## SnSi7 in Pm, +0.75% isotropic strain within the (100) plane
DFT-PBE results
atomic volume: 22.4 Å³ per atom

## Se in Pmma
r²SCAN+D4 results
remark: doubtful
Fermi velocity averaged over the Fermi surface: 11.83 10⁵ m/s

## Ni6GeSi in P4/mmm
DFT-r2SCAN results
remark: doubtful
electronic density of states near the Fermi level (within about 0.2 eV): 0.496 states/eV per atom

## HfSi3O8 in Cmmm
HSEsol results
computed bandgap: 5.05 eV

## Pd3Sn in P-6m2, +2.4% isotropic strain within the (0001) plane
DFT (LDA) results
atomic volume: 16.5 Å³ per atom
observed: unstrained Pd3Sn (Pm-3m): volume = 15.71 Å³/atom (diffraction)

## wurtzite BeSe
WC results
computed minimum direct energy gap: 3.871 eV
observed: BeSe (zincblende, F-43m): smallest direct gap = 5.5 eV (direct gap at zone centre)

## SrAu5 in P6/mmm, -1.5% [0001] uniaxial strain
DFT-PBE results
lattice parameter along the a axis: 5.730 angstrom
c-axis lattice parameter: 4.611 angstrom
calculated density: 13.59 g/cc
average distance from each atom to its closest neighbor: 2.916 angstrom
minimum first-shell coordination distance d_min of Sr: 3.308 angstrom
largest Sr–ligand distance in the first coordination shell: 3.677 angstrom
observed: unstrained SrAu5 (P6/mmm): a = 5.627, c = 4.616 Å (diffraction)

## MnCrF4 in Cmmm
DFT-r2SCAN results
maximum site-projected spin moment: 4.188 μB

## Rb3BiCl6 in Fm-3m, on the lattice of Cs3BiCl6
WC results
computed minimum direct energy gap: 3.867 eV

## NbZrTi2Si4 in Pm
MACE-MPA-0 (machine-learned potential) results
K0: 156 GPa

## CuI, freestanding sheet, -1.5% in-plane uniaxial strain perpendicular to the shortest lattice vector
GFN1-xTB (tight binding) results
computed bandgap: 5.24 eV

## Zr2Ti2Ge3Si5 in C2
PET-OMat-S (machine-learned potential) results
isotropic shear modulus μ (Hill approximation): 83.72 GPa
Hill-averaged Young's modulus: 203.2 GPa
polycrystalline Poisson's ratio ν (Hill average): 0.213
polycrystalline P-wave velocity: 6.505 km/s
isotropic aggregate VS: 3.926 km/s
θD from the mean sound velocity: 510.6 K

## KYHf2O6 in P4/mmm
SevenNet-0 (machine-learned potential) results
isotropic shear modulus μ (Hill approximation): 82.30 GPa
Hill-averaged Young's modulus: 212.7 GPa
stiffness matrix element C11: 306.0 GPa
stiffness matrix element C12: 79.58 GPa
stiffness matrix element C13: 102.3 GPa
stiffness matrix element C33: 362.2 GPa

## LaScO3 in P3m1, in the unit cell of LaLuO3
GW (G0W0 from PBE) results
computed minimum direct energy gap: 5.465 eV
observed: unstrained LaScO3 (Pnma): band gap = 6.0 eV (onset of optical conductivity)

## Li2Pb in Fd-3m
PET-OMat-S (machine-learned potential) results
wavenumber of the lowest-lying optical phonon at the Brillouin zone centre (negative if imaginary): 53.40 cm-1

## ScBN2 in Cm
rev-vdW-DF2 results
formation enthalpy: -1.09 eV per atom

## TiZr2O6 in Immm, pressurized to 4 GPa
DFT-PBEsol results
remark: doubtful
harmonic mean of the directional hole effective masses: 0.657 mₑ

## graphite (C) in P63/mmc, +3% isotropic strain within the (0001) plane
r²SCAN+rVV10 results
atomic volume: 9.3 Å³ per atom
observed: unstrained C (P63/mmc): volume = 8.82 Å³/atom (diffraction)

## BeZnSeTe in P3m1, -1.5% isotropic strain within the (0001) plane
DFT-PBEsol results
(0001) out-of-plane strain: 0.730 %

## KFeF3 in P4/mmm, pressurized to 1.5 GPa
DFT-PBEsol results
electronic density of states near the Fermi level (within about 0.4 eV): 0.659 states/eV per atom
maximum site-projected spin moment: 3.606 μB
observed: KFeF3 (perovskite, Pm-3m) at ambient pressure: ordered moment = 4.4 μB (for Fe, neutron diffraction)

## Ruddlesden-Popper La2CoO4 in I4/mmm
DFT-PBE results
net magnetic moment μ: 0.32 μB per atom

## W3Se4, sheet
DFT-PBEsol results
average distance from each atom to its closest neighbor: 2.537 angstrom
thickness t measured between outermost atomic centres: 11.58 angstrom
lattice parameter along the a axis: 3.087 angstrom
mean first-shell distance at the W site: 2.813 angstrom

## LiAgGa2 in Fm-3m
MACE-MPA-0 (machine-learned potential) results
K0: 53 GPa

## Ag2InSn in P3m1, +2% isotropic strain within the (0001) plane
DFT-PBEsol results
atomic volume: 21.3 Å³ per atom

## olivine LiFePO4
PET-OMat-S (machine-learned potential) results
remark: not the ground state
atomic volume: 10.8 Å³ per atom
observed: volume = 10.40 Å³/atom (293 K, diffraction)

## RbK2Mn3F9 in P63/mmc
PBE+U results
atomic volume: 16.3 Å³ per atom

## Cr3Mn3Bi2 in P-6m2
DFT-PBEsol results
electronic density of states near the Fermi level (within about 0.2 eV): 0.910 states/eV per atom
spin polarization around the Fermi energy: 20.42 %
maximum site-projected spin moment: 2.122 μB

## MgAu2C2 in P-3m1
DFT-PBE results
calculated density: 10.16 g/cc
average distance from each atom to its closest neighbor: 2.276 angstrom
lattice parameter along the a axis: 3.734 angstrom
c-axis lattice parameter: 5.986 angstrom
average distance from the Au site to its 4 nearest neighbors: 2.249 angstrom

## Zr2TiS3Se3 in P3m1
rSCAN results
remark: doubtful: the gap is so narrow that the bands may be inverted
electron effective mass m*: 0.65 mₑ

## NiAg in R-3m
vdW-DF2 results
remark: doubtful
electronic density of states near the Fermi level (within about 0.2 eV): 1.167 states/eV per atom
spin polarization around the Fermi energy: -62.77 %

## NaFe5Ta4O18 in Cm
PBE+U results
maximum site-projected spin moment: 4.260 μB

## LaScSe3 in P3m1
DFT-PBEsol results
calculated density: 5.496 g/cc
average distance from each atom to its closest neighbor: 2.778 angstrom
lattice parameter along the a axis: 4.602 angstrom
c-axis lattice parameter: 6.932 angstrom
mean first-shell distance at the Se site: 3.154 angstrom